PET-OMat-S (machine-learned potential) run on HfZr2Ga2 [P4/mbm, #127] finished: G_VRH = 70.89 GPa, Hill Young's modulus EH = 176.3 GPa, elastic stiffness constant C11 = 215.7 GPa, elastic stiffness constant C12 = 62.44 GPa, elastic stiffness constant C13 = 84.16 GPa, elastic stiffness constant C33 = 146.1 GPa
SevenNet-0 (machine-learned potential) run on CuGaBr4 [I-4] finished: G_VRH = 4.35 GPa, Hill Young's modulus EH = 10.54 GPa, elastic stiffness constant C11 = 10.44 GPa, elastic stiffness constant C12 = 0.75 GPa, elastic stiffness constant C13 = 6.15 GPa, elastic stiffness constant C33 = 12.70 GPa
HSE06 run on ordered AgAl0.5Ga0.5S0.5Te1.5 [P1, #1] finished: G_VRH = 18.60 GPa, Hill Young's modulus EH = 49.37 GPa, ΔE_mix vs. C2 Ag2Ga2STe3 and C2 Ag2Al2STe3 = 0.547 meV/atom, isotropic Poisson ratio (VRH) = 0.327, speed of sound (longitudinal, polycrystalline) = 3.678 km s⁻¹, transverse sound velocity vt of the polycrystalline aggregate = 1.865 km s⁻¹
PBEsol run on CsNaPH [P3m1, #156] finished: G_VRH = 9.67 GPa, Hill Young's modulus EH = 24.24 GPa, elastic stiffness constant C11 = 37.54 GPa, elastic stiffness constant C12 = 15.06 GPa
PET-OMAD-S (machine-learned potential) run on In4Al2P3SbAs2 [R3, #146] finished: G_VRH = 27.35 GPa, Hill Young's modulus EH = 71.18 GPa, elastic stiffness constant C11 = 97.42 GPa, elastic stiffness constant C12 = 45.08 GPa, elastic stiffness constant C13 = 34.44 GPa, elastic stiffness constant C33 = 115.0 GPa
PET-MAD-S 1.6 (machine-learned potential) run on La3SnSb2 [Immm, #71] finished: G_VRH = 22.35 GPa, Hill Young's modulus EH = 57.51 GPa, isotropic Poisson ratio (VRH) = 0.287, speed of sound (longitudinal, polycrystalline) = 3.501 km s⁻¹, transverse sound velocity vt of the polycrystalline aggregate = 1.914 km s⁻¹, Debye temperature from elastic constants = 193.6 K
MACE-MPA-0 (machine-learned potential) run on Sc5BiSb3Te [Cm, #8] finished: G_VRH = 40.54 GPa, Hill Young's modulus EH = 100.2 GPa, ω_max(Γ) of the simulation cell = 196.9 1/cm, ΔE_mix vs. I4/m Sc5Bi4Te and I4/m Sc5Sb4Te = 1.319 meV/atom, isotropic Poisson ratio (VRH) = 0.235, speed of sound (longitudinal, polycrystalline) = 4.447 km s⁻¹
HSE06 run on Zn3CoTe4O12 [P-1, #2] finished: G_VRH = 45.98 GPa, Hill Young's modulus EH = 115.0 GPa, highest spin moment of any atom = 2.699 μ_B, ΔE_mix vs. Pnma CoTeO3 and Pnma ZnTeO3 = 0.104 meV/atom, isotropic Poisson ratio (VRH) = 0.251, speed of sound (longitudinal, polycrystalline) = 4.617 km s⁻¹
SevenNet-l3i5 (machine-learned potential) run on SrGaF5 [C2/c, #15] finished: G_VRH = 25.29 GPa, Hill Young's modulus EH = 67.59 GPa, isotropic Poisson ratio (VRH) = 0.336, speed of sound (longitudinal, polycrystalline) = 5.261 km s⁻¹, transverse sound velocity vt of the polycrystalline aggregate = 2.614 km s⁻¹, Debye temperature from elastic constants = 345.4 K
PET-OMAD-S (machine-learned potential) run on Ba3Mg3Cu2Au [P-6, #174] finished: G_VRH = 8.48 GPa, Hill Young's modulus EH = 23.21 GPa, ω_max(Γ) of the simulation cell = 202.4 1/cm, ΔE_mix vs. P-62m BaMgAu and P-62m BaMgCu = 4.256 meV/atom, isotropic Poisson ratio (VRH) = 0.369, speed of sound (longitudinal, polycrystalline) = 2.744 km s⁻¹
SevenNet-0 (machine-learned potential) run on W3CoNiAl3 [P-62c, #190] finished: G_VRH = 19.18 GPa, Hill Young's modulus EH = 55.51 GPa, ω_max(Γ) of the simulation cell = 344.5 1/cm, ΔE_mix vs. P-62m W3Co2Al3 and P-62m W3Ni2Al3 = 2.399 meV/atom, isotropic Poisson ratio (VRH) = 0.447
PET-OMat-S (machine-learned potential) run on Fe2Pd12ZnHg [I4/mmm] finished: G_VRH = 46.00 GPa, Hill Young's modulus EH = 124.8 GPa, ω_max(Γ) of the simulation cell = 226.3 1/cm, ΔE_mix vs. P4/mmm FePd6Zn and P4/mmm FePd6Hg = 6.186 meV/atom, isotropic Poisson ratio (VRH) = 0.357, speed of sound (longitudinal, polycrystalline) = 4.285 km s⁻¹
r2SCAN run on Ag2HgSI2 [Cmc21, #36] finished: G_VRH = 6.28 GPa, Hill Young's modulus EH = 17.45 GPa, isotropic Poisson ratio (VRH) = 0.389, speed of sound (longitudinal, polycrystalline) = 2.375 km s⁻¹, transverse sound velocity vt of the polycrystalline aggregate = 1.013 km s⁻¹, Debye temperature from elastic constants = 107.6 K
PET-MAD-S 1.6 (machine-learned potential) run on ordered In0.2Ga0.8As0.4Sb0.6 [R3m, #160] finished: G_VRH = 31.03 GPa, Hill Young's modulus EH = 77.86 GPa, elastic stiffness constant C11 = 98.85 GPa, elastic stiffness constant C12 = 32.58 GPa, elastic stiffness constant C13 = 25.86 GPa, elastic stiffness constant C33 = 110.0 GPa
MEAM (force field) run on Co3Cu4 [Imm2] finished: G_VRH = 64.67 GPa, Hill Young's modulus EH = 171.6 GPa, isotropic Poisson ratio (VRH) = 0.327, speed of sound (longitudinal, polycrystalline) = 5.355 km s⁻¹, transverse sound velocity vt of the polycrystalline aggregate = 2.716 km s⁻¹, Debye temperature from elastic constants = 399.6 K
r2SCAN run on NaLiMgZrSe4 [P2/m, #10] finished: G_VRH = 28.39 GPa, Hill Young's modulus EH = 70.59 GPa, isotropic Poisson ratio (VRH) = 0.243, speed of sound (longitudinal, polycrystalline) = 4.379 km s⁻¹, transverse sound velocity vt of the polycrystalline aggregate = 2.551 km s⁻¹, Debye temperature from elastic constants = 300.9 K
MACE-MPA-0 (machine-learned potential) run on Pb3CdSnS5 [R3m] finished: G_VRH = 20.09 GPa, Hill Young's modulus EH = 53.62 GPa, elastic stiffness constant C11 = 74.95 GPa, elastic stiffness constant C12 = 42.45 GPa, elastic stiffness constant C13 = 43.62 GPa, elastic stiffness constant C33 = 77.72 GPa
PET-OMat-S (machine-learned potential) run on SrMgZnCuSi2 [C2/m, #12] finished: G_VRH = 33.99 GPa, Hill Young's modulus EH = 86.25 GPa, ω_max(Γ) of the simulation cell = 298.2 1/cm, ΔE_mix vs. P-3m1 SrMgZn2Si2 and P-3m1 SrMgCu2Si2 = 0.909 meV/atom, isotropic Poisson ratio (VRH) = 0.269, speed of sound (longitudinal, polycrystalline) = 5.023 km s⁻¹
MACE-MPA-0 (machine-learned potential) run on MgSc3In2 [P4/mmm] finished: G_VRH = 24.94 GPa, Hill Young's modulus EH = 65.43 GPa, elastic stiffness constant C11 = 68.39 GPa, elastic stiffness constant C12 = 55.71 GPa, elastic stiffness constant C13 = 51.42 GPa, elastic stiffness constant C33 = 68.15 GPa
r2SCAN run on ZrSnSiGeO8 [I-4m2] finished: G_VRH = 93.52 GPa, Hill Young's modulus EH = 244.1 GPa, elastic stiffness constant C11 = 367.4 GPa, elastic stiffness constant C12 = 66.24 GPa, elastic stiffness constant C13 = 147.0 GPa, elastic stiffness constant C33 = 462.1 GPa
PET-MAD-S 1.6 (machine-learned potential) run on K2MgZrS4 [P2/m, #10] finished: G_VRH = 31.33 GPa, Hill Young's modulus EH = 77.89 GPa, isotropic Poisson ratio (VRH) = 0.243, speed of sound (longitudinal, polycrystalline) = 5.641 km s⁻¹, transverse sound velocity vt of the polycrystalline aggregate = 3.286 km s⁻¹, Debye temperature from elastic constants = 381.4 K
MACE-MPA-0 (machine-learned potential) run on BeZnTe2 [P3m1] finished: G_VRH = 26.42 GPa, Hill Young's modulus EH = 68.24 GPa, elastic stiffness constant C11 = 92.08 GPa, elastic stiffness constant C12 = 42.01 GPa, elastic stiffness constant C13 = 26.77 GPa, elastic stiffness constant C33 = 115.5 GPa
PBEsol run on fergusonite YTaO4 [C2/c, #15] finished: G_VRH = 77.68 GPa, Hill Young's modulus EH = 201.3 GPa, isotropic Poisson ratio (VRH) = 0.295, speed of sound (longitudinal, polycrystalline) = 5.918 km s⁻¹, transverse sound velocity vt of the polycrystalline aggregate = 3.188 km s⁻¹, Debye temperature from elastic constants = 461.7 K [experiment: YTaO4 (P2/c): Young's modulus 182 GPa (film, nanoindentation)]
PET-MAD-S 1.6+D3(BJ) (machine-learned potential) run on Mg2Al2S3Te2 [P-3m1] finished: G_VRH = 20.71 GPa, Hill Young's modulus EH = 52.42 GPa, elastic stiffness constant C11 = 90.75 GPa, elastic stiffness constant C12 = 29.68 GPa, elastic stiffness constant C13 = 12.96 GPa, elastic stiffness constant C33 = 56.64 GPa